Simulation summary

Compound & Symmetry & Case & measured & Theory & Remark & Calculated least direct gap [eV] \\
\hline
beta-strontium cyanamide & R$\bar{3}$m & - & - & vdW-DF3-opt2 & - & 3.95 \\
potassium peroxide & Cmce & - & - & DFT-PBEsol & - & 2.58 \\
Y$_3$Sc$_2$Al$_3$O$_{12}$ garnet & - & - & band gap = 6.0 eV (garnet, 298 K) & HSEsol & - & 6.13 \\
CsScSe$_2$O$_6$ & Pnma & r²SCAN-relaxed geometry & optical gap = 5.2 eV (298 K, UV-vis diffuse reflectance) & DD-r2SCANH with spin-orbit coupling & - & 7.49 \\
wurtzite MgTe & P63mc & - & band gap = 3.49 eV (β, wurtzite, direct) & r2SCANh & - & 3.65 \\
δ-erbium(III) sulfide & - & r²SCAN-relaxed geometry & band gap = 2.58 eV (monoclinic, single crystal) & DFT-HSE06 & 4f levels left out & 2.30 \\
hexagonal YAlO3 & P63/mmc & - & - & DFT-r2SCAN & - & 4.71 \\
NaInTe$_2$O$_6$ & Pbca & r²SCAN-relaxed geometry & - & DD-RSH-CAM with spin-orbit coupling & - & 5.48 \\